Simulation summary

Calculations on CFN (space group Imm2) (at 2 GPa) with HSE06+D3 yield a calculated smallest direct gap of 7.691 eV and a hole mass (harmonic mean over directions) of 2.838 m_e.

With ωB97X, we obtain for Mg2Hg4SSe5 (space group P3m1) (-2% biaxial strain in the (0001) plane) a calculated smallest direct gap of 4.481 eV.

Calculations on InAl3AsSb3 (space group Amm2) with DFT-HSE06 yield a calculated smallest direct gap of 1.020 eV and a median energy of the optical transitions of 4.246 eV.

With M08-HX, we obtain for CsYHgSe3 (space group Cmcm) (+1.5% uniaxial strain along [010]) a calculated smallest direct gap of 4.539 eV. In the lab, unstrained CsYHgSe3 (Cmcm) shows a band gap of 2.54 eV (single crystal, (001) face, single-crystal optical absorption).